First-principles data

Mo6C5 [C2/m], (110) surface, 4.4 Å film | LDA | work function: 3.97 eV
6R-tantalum disulphide [R3m], two-dimensional (2D) nanosheet, 2-layer slab | PBE+D3(BJ) (remark: doubtful) | work function: 5.90 eV; vs experimental value: TaS2 (P63/mmc): work function 5.6 eV